Task: estimate the DFT (LDA) result for HfZrCSe (P63mc) (on the lattice of HfZrCS).
Answer: computed energy band gap 0.00 eV

Task: estimate the DFT (LDA) result for NiGe (P213).
Answer: volume 12.3 Å^3/atom
Experiment gives NiGe (Pnma) a volume of 13.40 Å³/atom (diffraction).

Task: estimate the PET-OMAD-S+D3(BJ) (machine-learned potential) result for Ag2InGaO4 (R-3m) (2 + 2 superlattice).
Answer: lattice thermal conductivity at 300 K, averaged over x, y and z 12.49 W/m·K, κL perpendicular to c at 300 K 11.37 W/m·K, κL along the c axis at 300 K 14.73 W/m·K and mean phonon thermal conductivity κph at 300 K, excluding phonon-isotope scattering 12.57 W/m·K

Task: estimate the DFT-PBEsol result for Zr₅WC₃ (P3m1).
Answer: volume 15.9 Å^3/atom

Q: What does DFT (LDA) give for Sc₂SbSe (P4/mmm)?
A: The Debye temperature ΘD from the average sound velocity is 351.7 K.

Task: estimate the PET-OMAD-S (machine-learned potential) result for Mo₂RuCu (P4mm).
Answer: shear modulus (VRH average) 53.76 GPa, E_VRH 150.6 GPa, elastic constant C11 286.7 GPa, elastic constant C12 248.8 GPa, elastic constant C13 209.2 GPa and elastic constant C33 377.1 GPa

Q: What does DFT-r2SCAN give for CsNaMg₂P₂ (P4mm)?
A: The hole conductivity effective mass (directional harmonic mean) is 0.744 mₑ.

Q: What does DFT-r2SCAN give for LaAu₂ZnGa₂ (P3̄m1)?
A: The electronic density of states near the Fermi level (within about 0.2 eV) is 0.438 states/eV per atom, the Drude ħω_p (rms average over x, y and z) is 5.052 eV, the unscreened plasma energy in the basal plane is 5.508 eV, the ωp ∥ c is 3.989 eV, the ρ0λ averaged over transport directions is 13.16 10⁻¹⁶ Ω m² and the resistivity–mean free path product in the basal plane is 11.73 10⁻¹⁶ Ω m².